DFT results

When intermetallic BaAg2Ga3 (space group No. 191) is calculated with DFT-PBEsol, the minimum optical phonon frequency ω_min at the Γ point (imaginary modes negative) is 59.16 1/cm, the ab-plane electron-phonon resistivity at 300 K is 24.75 μΩ-cm, the c-axis resistivity due to electron-phonon scattering at 300 K is 17.98 μΩ-cm, the electron-phonon coupling parameter is 0.655 and the electron MFP at 300 K is 6.340 nm.
In the lab, RhMn (Pm-3m) shows a = 3.051 Å (CsCl type (B2), X-ray diffraction). We ran DFT-r2SCAN on CsCl-type RhMn and found that its ρ_calc is 9.494 g cm⁻³, its average nearest-neighbor distance is 2.617 Å, its cell length a is 3.022 Å and its average Mn-site bond length (8 nearest neighbors) is 2.617 Å.
We ran DFT-r2SCAN on intermetallic YSc2Rh3 (space group No. 123) and found that its electron-phonon resistivity at 300 K is 5.1 μΩ-cm.
Measurements on unstrained BN (zinc blende, F-43m) find a highest zone-centre phonon of 1055 cm⁻¹ (UV Raman). When c-BN (+1.2% [001] uniaxial strain) is calculated with HISS (remark: without LO-TO splitting), the highest Γ-point phonon frequency is 1105 1/cm.
When sodium lithium bismuth iodide (NaLi2BiI6) (space group No. 146) (biaxial ε∥ = +1.5%, (0001) plane) is calculated with DFT-r2SCAN, the minimum optical phonon frequency ω_min at the Γ point (imaginary modes negative) is 35.59 1/cm, the mean clamped-ion dielectric constant is 4.504, the n∞ (orientational average) is 2.122 and the signed birefringence (nε − nω) is -0.023.
In experiments on unstrained FeB (Pnma), the saturation moment per atom is 0.56 μB (extrapolated to 0 K). We ran DFT-PBEsol on FeB (space group Pnma) (on the lattice of VB) and found that its magnetic moment is 0.77 μ_B/atom.
We ran DFT-PBEsol on KGeH3 (space group P21/m) and found that its static k value is 7.6.
We ran rVV10 on ScTiP (space group P4/nmm) and found that its near-Fermi-level density of states (DOS, window half-width ≈ 0.2 eV) is 0.934 states/eV per atom.
When magnesium cadmium zinc oxide (Mg6CdZnO8) (space group No. 123) is calculated with TASK, the theoretical electronic band gap is 3.07 eV.
When intermetallic CaHfNbIr2 (space group No. 119) is calculated with DFT-HSE06 (remark: doubtful: it includes the strain energy of another functional's geometry), the enthalpy of formation is -0.69 eV per atom.
When Rb2TaSBr5 (space group I4mm) is calculated with DFT-PBEsol (remark: without LO-TO splitting), the highest Γ-point phonon frequency is 466 1/cm.
We ran DFT-PBEsol on cadmium mercury zinc telluride (Cd3HgZn2Te6) (space group No. 156) and found that its bulk modulus K is 43 GPa.
We ran DFT-PBEsol on magnesium lead tin selenide (MgPb2SnSe4) (space group No. 10) and found that its bulk modulus K is 56 GPa.
We ran DFT-PBEsol on lutetium zirconium nitride (LuZr2N3) (space group No. 139) and found that its second-order elastic constant C33 is 512.0 GPa, its second-order elastic constant C44 is 149.0 GPa, its Drude plasma energy ħω_p averaged over directions is 6.708 eV, its basal-plane Drude plasma energy ħω_p is 7.250 eV, its intraband plasma frequency ωp (E ∥ c) is 5.463 eV and its direction-averaged ρλ is 10.21 10⁻¹⁶ Ω m².
When C2 Si1 Ti1 (space group No. 115) (-2% [001] uniaxial strain) is calculated with MACE-MPA-0 (machine-learned potential) (remark: without LO-TO splitting), the highest Γ-point phonon frequency is 623 1/cm.
When barium lithium arsenide (BaLi4As2) (space group No. 166) is calculated with DFT-r2SCAN, the enthalpy of formation is -1.00 eV per atom.
In experiments on CuAlTe2 (I-42d), the band gap is 2.06 eV. When copper aluminum telluride (CuAlTe2) (space group No. 6) is calculated with rVV10, the theoretical electronic band gap is 0.49 eV.
We ran DFT-r2SCAN on V6C5 (space group C2/m) (on the lattice of Nb6C5) (remark: without LO-TO splitting) and found that its highest Γ-point phonon frequency is 723 1/cm.
When intermetallic Zr2MoRh (space group No. 123) is calculated with WC, the near-Fermi-level density of states (DOS, window half-width ≈ 0.2 eV) is 0.874 states/eV per atom and the mean Fermi speed is 3.239 10⁵ m/s.
When intermetallic HfPtZn4 (space group No. 191) is calculated with DFT-PBEsol, the minimum optical phonon frequency ω_min at the Γ point (imaginary modes negative) is 65.53 1/cm, the ab-plane electron-phonon resistivity at 300 K is 18.75 μΩ-cm, the c-axis resistivity due to electron-phonon scattering at 300 K is 13.07 μΩ-cm, the electron-phonon coupling parameter is 0.295 and the electron MFP at 300 K is 11.29 nm.
We ran MACE-MPA-0 (machine-learned potential) on indium aluminum antimonide (InAl3Sb4) (space group No. 38) and found that its volume is 31.3 Å3/atom.
We ran mBEEF on TaS2F (space group Imma) and found that its enthalpy of formation is -1.34 eV per atom.
We ran PET-OMat-S (machine-learned potential) on intermetallic MoRh3Al2 (space group No. 123) and found that its minimum optical phonon frequency ω_min at the Γ point (imaginary modes negative) is 113.3 1/cm.
When C1 N1 Zr2 (space group No. 166) is calculated with DFT (LDA), the enthalpy of formation is -1.61 eV per atom.